{"compound": "La4Ga6O15", "space_group": "Ima2", "method": "PBEsol", "volume per atom [Å3/atom]": 13.4, "experiment": "volume = 13.54 Å³/atom (293 K, diffraction)"}
{"compound": "Sr₃Ag₆Sn₅ intermetallic", "space_group": "Immm, no. 71", "method": "r2SCAN+rVV10", "volume per atom [Å3/atom]": 24.1}
{"compound": "HoRh₃Ge₇ (holmium rhodium germanide)", "space_group": "R-3c, no. 167", "system": "(02-21)-oriented surface", "method": "r2SCAN+rVV10", "surface formation energy [J m-2]": 1.49}
{"compound": "Y₃CuGeSe₇", "space_group": "P6₃, no. 173", "method": "at 0 K, r2SCAN", "largest clamped electro-optic coefficient [pm/V]": 0.37, "clamped (n³r/ε)_max with ε along the field [pm/V]": 0.54, "maximum clamped electro-optic figure of merit n³r [pm/V]": 8.9}